Calculated properties

HSE06 predicts that Ca₂LiPSe [P4/mmm] ((001) plane strained biaxially by -4.5%, remaining dimensions unchanged) has a theoretical E_g (direct) of 2.091 eV.

HSE06+D3(BJ) gives Se₂SnZn [R3m] (at 1 gigapascals) a theoretical E_g (direct) of 0.902 eV.

GW (G0W0@PBEsol) predicts that KTaN2 [I-42d] has a theoretical E_g (direct) of 3.516 eV. In experiments on KTaN2 (Pbca), the band gap is 2.5 eV (powder, diffuse reflectance).

HSE06+D3(BJ) gives Bi₃Br₄S₄Sb [P1] a theoretical E_g (direct) of 2.349 eV.

LMBJ gives K₂Se₄TlV [I4̄2m] (at 0.5 gigapascals) a theoretical E_g (direct) of 1.740 eV.

HSE06 gives AlB4N5 [Imm2] (+1% biaxial strain in the (001) plane) a theoretical E_g (direct) of 4.674 eV.

PBE0 predicts that B₂NP [R3m] ((101̄0) plane strained biaxially by +4.5%, remaining dimensions unchanged) has a theoretical E_g (direct) of 2.304 eV.

r²SCAN+D4 gives SeO2 [Pmc21] a theoretical E_g (direct) of 4.486 eV.

HSE06 gives S₅Sb₂ [C2/c] a theoretical E_g (direct) of 1.178 eV and a harmonic average of the effective mass of holes over crystal directions of 0.668 m₀.

HSE06 predicts that MgSSe₂Zn₂ [Cm] (in the CdZn₂SSe₂ lattice) has a theoretical E_g (direct) of 2.801 eV.

HSE06 predicts that AsAuGe [R3m] has a theoretical E_g (direct) of 1.972 eV and a harmonic average of the effective mass of holes over crystal directions of 0.219 m₀.

HSE06 gives InAl2N3 [P-3m1] (at 1.5 GPa) a theoretical E_g (direct) of 4.302 eV.

PBE0 predicts that As₂Se₃ [Pnma] (remark: doubtful: the k-mesh, or the interpolation on it, may be too coarse) has a theoretical E_g (direct) of 1.800 eV. Experimentally, As2Se3 (phase not stated) has a smallest direct gap of 2.0 eV (single crystal, 300 K, optical absorption).

r2SCAN gives Ba2SrAs2 [P-3m1] (+1.5% biaxial strain in the (0001) plane) a theoretical E_g (direct) of 0.899 eV.

HSE06 gives IrN₂ [P2₁/c] ([010] axis strained uniaxially by -1.2%) a theoretical E_g (direct) of 1.806 eV, a strain-induced change in total energy of 3.797 meV/atom and a uniaxial tensile stress (negative in compression) of -11.39 GPa.

PBEsol gives AgBiCl₆Rb₂ [Fm3̄m] (in the Cs₂AgBiCl₆ lattice) a theoretical E_g (direct) of 2.668 eV.

r2SCAN gives Cd3Zn2Se2Te3 [R3m] a theoretical E_g (direct) of 0.813 eV.

DD-r²SCANH gives BBiS₄Sr [C2/m] (biaxial ε_∥ = +2.4%, (100) plane) a theoretical E_g (direct) of 3.193 eV.

LAK predicts that GaAl3N4 [P-43m] (-0.75% biaxial strain in the (001) plane) has a theoretical E_g (direct) of 4.409 eV. Experimentally, Al0.75Ga0.25N (alloy, wurtzite, P63mc) has a band gap of 5.25 eV (film, 300 K, deep-UV photoluminescence).

BLYP predicts that antifluorite Li₂O ([001] axis strained uniaxially by +1.5%) has a theoretical E_g (direct) of 5.359 eV.

MGGAC predicts that AgBO₂ [Cc] has a theoretical E_g (direct) of 1.771 eV.

HSE06 gives ordered InP₀.₂As₀.₈ [R3m] a theoretical E_g (direct) of 0.522 eV.

HSE06 predicts that Cs5AgCl4 [I4/mmm] (+0.8% uniaxial strain along [001]) has a theoretical E_g (direct) of 1.888 eV, a strain-induced change in total energy of 0.192 meV/atom and a uniaxial tensile stress (negative in compression) of 0.163 GPa.

HISS gives BGa₂InP₄ [R3m] ((0001) plane strained biaxially by +1%, remaining dimensions unchanged) a theoretical E_g (direct) of 1.226 eV, a strain-induced change in total energy of 2.663 meV/atom and a ⟨σ_∥⟩ (tension positive) of 2.189 GPa.